Q: What does TPSSh give for rhombohedral silver gold telluride Ag₃AuTe₂ (R32)?
A: The calculated bandgap energy is 1.58 eV.
In the lab, Ag3AuTe2 (cubic petzite, I4132) shows a band gap of 0.58 eV (powder, 300 K, UV-Vis-NIR diffuse reflectance).